Calculated properties

Formula & Symmetry & Case & experiment & Method & Result \\
\hline
ScGaO3 & Pna21 & - & - & GGA-PBEsol & lowest eigenvalue of the piezoelectric strain tensor d$_{3jk}$ (field along polar axis 3) 0.1 pC/N; k²_max (thickness-shear mode) 0.7 %; largest thin-film transverse piezoelectric coefficient e31,f 0.19 C/m²; maximum piezoelectric energy-harvesting FOM (e$_{31}$,f)²/(ε_0ε_r) 0.2 GPa \\
F$_{5}$InOZn$_{2}$ & P2$_{1}$, No. 4 & - & - & r2SCAN+rVV10 & crystal density 5.34 g cm⁻³; energy above the convex hull of competing phases 80 meV per atom; cohesive energy per atom 3.93 eV atom⁻¹ \\
Ba$_{2}$C$_{6}$F$_{5}$Sr & P3m1, No. 156 & - & - & r²SCAN & transparency bandwidth above the lowest plasmon energy 1.61 eV; energy width of the hyperbolic regime 1.85 eV; C*$_{ab}$ 72; L* colour parameter 56; a* 40; yellowness (b*) 60 \\
2H-CuScO2 & P63/mmc & temperature: 300 & - & Boltzmann equation in r2SCAN+U & average phonon linewidth-to-frequency ratio at room temperature from the Boltzmann transport equation with r2SCAN+U 1.30 %; relative contribution of phonon coherences to the lattice thermal conductivity at room temperature (BTE, r2SCAN+U) 0.84 % \\
O$_{9}$Sn$_{2}$Ta$_{2}$ & P2/m, No. 10 & - & - & r²SCAN & elastic shear modulus 55 GPa; E-modulus 150 GPa \\
In$_{3}$O$_{6}$Ta$_{2}$ & C2/m, No. 12 & - & - & r2SCAN+rVV10 & elastic shear modulus 30 GPa; E-modulus 82 GPa \\
Fe$_{4}$Si$_{2}$TiV & R-3m, No. 166 & - & - & r²SCAN & crystal density 7.02 g cm⁻³; energy above the convex hull of competing phases 21 meV per atom; cohesive energy per atom 5.09 eV atom⁻¹; density of states at the Fermi level 0.41 per eV per atom \\
BaNb2O6 & Cm & - & - & r²SCAN & elastic shear modulus 49 GPa; E-modulus 130 GPa \\
CrLiO$_{6}$Se$_{2}$ & P3, No. 143 & - & - & r2SCAN+U & formation enthalpy -1.51 eV atom⁻¹ \\
TiCoB & P-62m & - & - & r²SCAN & crystal density 6.44 g cm⁻³; energy above the convex hull of competing phases 17 meV per atom; cohesive energy per atom 5.88 eV atom⁻¹; density of states at the Fermi level 0.27 per eV per atom \\
beta-Ta & P4$_{2}$/mnm, No. 136 & - & - & r²SCAN & relative width of the superconducting gap distribution on the Fermi surface (r2SCAN functional) 28 %; clean-limit coherence length (r2SCAN) 51 nm; λ$_{L}$ (clean limit, r2SCAN) 136 nm; twice the first moment of the Eliashberg function α²F(ω) 128 meV²; r2SCAN logarithmically averaged phonon energy ħω_log 11.9 meV \\
AlAsBeTe & Pmm2, No. 25 & - & - & DD-r2SCANH with spin-orbit coupling & calculated VBM–CBM gap 1.85 eV \\
Cd$_{2}$I$_{2}$Mg$_{2}$Te$_{3}$ & I-4m2, No. 119 & gap: HSE06, wavelength: 201, period: 104, width: 31, height: 156 & - & Meep, on r2SCAN with the gap of HSE06 & wire-grid PER at 201 nm 31.0 dB; transmission of the wire grid at 201 nm 27 % \\
Cu$_{2}$O$_{8}$Sr$_{5}$ & I4/mmm, No. 139 & - & - & strained cells' levels (r2SCAN, without spin-orbit coupling) & hole deformation potential 1.7 eV \\
Bi$_{4}$O$_{8}$TeW & Pnc2, No. 30 & gap: HSE06 & - & r2SCAN with the gap of HSE06, with independent particles & thickness giving an optical density (OD) of 3 at a wavelength of 193 nm 56 nm; film n at 193 nm 1.94; optical constant k of the film at 193 nm 1.90 \\
CuIn2AlO5 & P-6m2 & - & - & r²SCAN & static dielectric constant κ 8.8 \\
As$_{6}$CaCo$_{3}$FeNaTi$_{2}$W$_{2}$ & Pm, No. 6 & - & - & r²SCAN & formation enthalpy -0.57 eV atom⁻¹ \\
Cs6Ta5ReOCl4F30 & P1 & - & - & HSE & calculated min. direct gap 2.90 eV; calculated E$_{g}$ (with SOC) 2.84 eV \\
Be$_{4}$PoTe$_{3}$ & P-43m, No. 215 & temperature: 300 & - & r2SCAN+rVV10 & largest principal value of the r2SCAN BTE lattice thermal conductivity tensor at room temperature 41.70 W/(m K); lattice contribution to the thermal conductivity at room temperature (directional average, single isotope per element, r2SCAN + BTE) 57.49 W/(m K); four-phonon contribution to the total scattering rate of heat-carrying phonons at room temperature (BTE, r2SCAN) 8.7 %; phonon MFP at 50% of cumulative κ$_{L}$ at room temperature from the Boltzmann transport equation with r2SCAN 159.1 nm; κ$_{L}$ along a at room temperature (BTE, r2SCAN) 41.70 W/(m K); r2SCAN lattice thermal conductivity κ$_{L}$ in the b direction at room temperature from the phonon Boltzmann equation 41.70 W/(m K) \\
Mo$_{6}$S$_{8}$Zr & P1, No. 1 & gap: G0W0, wavelength: 589, thickness: 100 & - & r²SCAN & calculated Kane energy E$_{P}$ of the lowest direct interband transition 0.05 eV \\
InSn$_{2}$Y & P4/mmm, No. 123 & - & - & GGA-PBEsol & compression modulus 65 GPa \\
CaScAsSe & R3m & - & - & r²SCAN & magnetic moment 0.00 μ_B/atom \\
KHg2NbMo2Te2Se4 & Amm2 & - & - & r2SCAN+rVV10 & volume 24.2 Å^3/atom \\
MnO$_{6}$Ti$_{2}$Zn & R3, No. 146 & (11-26)-oriented surface & - & r2SCAN+U & surface formation energy 1.36 J/m^2 \\
ordered SrMg$_{2}$In$_{0.75}$Ga$_{0.75}$Al$_{0.5}$N$_{4}$ & Pm, No. 6 & - & - & r2SCAN with the gap of HSE06, with independent particles & optical constant k of the film at 193 nm 1.17; film n at 193 nm 2.21 \\
Mg$_{2}$O$_{7}$P$_{2}$ & Fdd2, No. 43 & NM calculation & Mg2O7P2 (P21/c): volume = 10.84 Å³/atom (diffraction) & r2SCAN+U & volume 10.9 Å^3/atom \\
Te$_{2}$Tl$_{2}$Zn & Ibam, No. 72 & - & - & HSE & calculated min. direct gap 1.40 eV \\
ordered Mg$_{0.2}$Zn$_{0.8}$O & P3m1, No. 156 & - & - & strained cells' levels (r2SCAN, without spin-orbit coupling) & hole deformation potential 2.0 eV \\
CaClMnN & Pmmn, No. 59 & - & - & r²SCAN & largest atom-resolved magnetic moment 3.40 μ_B; saturation magnetic polarisation J$_{s}$ 0.00 T; energy change from FM to the most stable non-FM ordering -628 meV per magnetic atom \\
2H-CSi & - & - & volume = 10.34 Å³/atom (diffraction) & HSE & volume 10.3 Å^3/atom \\
CsTa3O8 & R-3c & - & - & HSE & calculated VBM–CBM gap 4.95 eV \\
Hf3Ti2B8N & P-6m2 & - & - & r²SCAN & formation enthalpy -1.15 eV atom⁻¹ \\